DFT results

ZnSnSb2 (I-42d, #122), biaxially strained by +2.4% in the (001) plane by DFT (LDA) -> average volume per atom 31 Å³/atom
InAl3N2As2 (P3m1, #156), fixed GaAl3N2As2 cell by PET-OMAD-S (machine-learned potential) -> min. optical phonon freq. at Γ (imag. as negative) 34.57 cm-1
Cd2Sn3O8 (C2/m, #12), under an applied pressure of 6 GPa by r2SCAN0 -> calculated band gap Eg 4.4 eV
Pb2ScNbO6 (P4/mmm, #123), fixed Pb2AlNbO6 cell by DFT (r2SCAN) -> mean nearest-neighbour distance 2.086 Å, average nearest-neighbor distance at the 6-coordinate Sc site 1.989 Å
Ag5Sn (C2, #5), biaxially strained by -3% in the (100) plane by DFT (PBEsol) -> average volume per atom 17 Å³/atom
CoCu4 (C2/m, #12) by DFT (PBEsol) -> net magnetization 0.3 μ_B/atom
ZnSiN2 (R3m) by PET-OMat-S+D3(BJ) (machine-learned potential) -> enthalpy of formation -0.6 eV atom⁻¹
MgBiSbF12 (P1, #1), biaxially strained by -1.5% in the (001) plane by rVV10 (remark: without LO-TO splitting) -> maximum zone-center phonon frequency (no LO-TO splitting) 639 cm-1
La3Au3SbP2H3 (R3, #146) by PET-OMAD-S (machine-learned potential) -> average volume per atom 18 Å³/atom
MgLa2Hg3 (P4/mmm, #123) by DFT (r2SCAN) -> density of states N(E) averaged over approximately EF ± 0.2 eV 0.743 states/eV per atom
CaEuSn4 (P2/m) by hybrid DFT (HSE06) -> calculated band gap Eg 0.0 eV
WC-type NbN, -3% [11-20] uniaxial strain by DFT (PBEsol) -> density of states N(E) averaged over approximately EF ± 0.2 eV 0.106 states/eV per atom, strain-induced change in total energy 16.92 meV atom⁻¹, σ_uniaxial (tensile > 0) -17.44 GPa
Ni2In-type Mg2Sn (P63/mmc, #194) by PET-MAD-S 1.6 (machine-learned potential) -> enthalpy of formation 0.0 eV atom⁻¹; vs lab value: Mg2Sn (Fm-3m): formation enthalpy -76.57 kJ/mol
BaRhZn2 (R-3m) by DFT (PBEsol) -> bulk modulus B0 61 GPa
Tl2SnTe (I-42d, #122) by DFT (PBEsol) -> average volume per atom 38 Å³/atom
Rb2AgBi (Cmcm, #63) by hybrid DFT (HSE06) (remark: without LO-TO splitting) -> maximum zone-center phonon frequency (no LO-TO splitting) 161 cm-1
CaLu2O4 (Cmcm, #63) by DFT (PBEsol) -> enthalpy of formation -3.4 eV atom⁻¹
Cu4Zr2Se5S (Cm, #8) by PET-OMAD-S+D3(BJ) (machine-learned potential) -> bulk modulus B0 67 GPa
HfO2 (P42/nmc), -2.4% biaxial strain in the (001) plane by hybrid DFT (HSE06) -> calculated band gap Eg 6.4 eV; vs lab value: unstrained HfO2 (phase not stated): band gap 5.6 eV
Pb7S2SeTe4 (R3m, #160) by DFT (r2SCAN) -> ρ 7.907 g cm⁻³, mean nearest-neighbour distance 3.123 Å, unit-cell edge length a 4.471 Å, mean distance between the Pb site and its first-shell neighbors 3.152 Å
CaMgIn2 (Fm-3m, #225) by DFT (LDA) -> bulk modulus B0 46 GPa
SnSiGe2 (Fmm2, #42), biaxially strained by +3% in the (010) plane by DFT (r2SCAN) -> average volume per atom 27 Å³/atom
TaN (P-62m, #189) by DFT (LDA) -> density of states N(E) averaged over approximately EF ± 0.2 eV 0.103 states/eV per atom
Heusler TiCo2Al (Fm-3m, #225), (001) plane strained biaxially by +3.6%, remaining dimensions unchanged by DFT (r2SCAN) -> density of states N(E) averaged over approximately EF ± 0.2 eV 0.321 states/eV per atom, Fermi-surface average of vF 4.272 10⁵ m/s, spin polarisation in the vicinity of the Fermi level 90.02 %, max. atomic spin moment ms 0.906 Bohr magnetons, strain-induced change in total energy 39.23 meV atom⁻¹, avg. in-plane stress (+ = tension) 13.03 GPa; vs lab value: unstrained TiCo2Al (Fm-3m): ordered moment 0.35 μB (for Co)
NaAu2PSe4 (I222, #23), under an applied pressure of 1.5 GPa by DFT (r2SCAN) (remark: without LO-TO splitting) -> maximum zone-center phonon frequency (no LO-TO splitting) 426 cm-1
MgCu2GeSe4 (I-42m), +1.5% uniaxial strain along [001] by DFT (r2SCAN) -> strain-induced change in total energy 0.670 meV atom⁻¹, σ_uniaxial (tensile > 0) 0.642 GPa
Ge3Si11 (R3m), +1.6% uniaxial strain along [1-100] by DFT (PBEsol) -> min. optical phonon freq. at Γ (imag. as negative) 51.57 cm-1
SnFBr (P4/nmm) by PET-OMAD-S (machine-learned potential) -> average volume per atom 21 Å³/atom
TaAu (Pmmn, #59) by optB88-vdW -> density of states N(E) averaged over approximately EF ± 0.2 eV 0.472 states/eV per atom, Fermi-surface average of vF 4.376 10⁵ m/s
Ga3Al3P2As4 (P3m1, #156) by r2SCAN+D3(BJ) -> calculated minimum direct band gap 1.425 eV
Ca2IrRhAg (Cm) by SCAN+rVV10 -> average volume per atom 21 Å³/atom
BeZn3S2Se2 (Cmm2), +1% biaxial strain in the (001) plane by DFT (PBEsol) -> average volume per atom 19 Å³/atom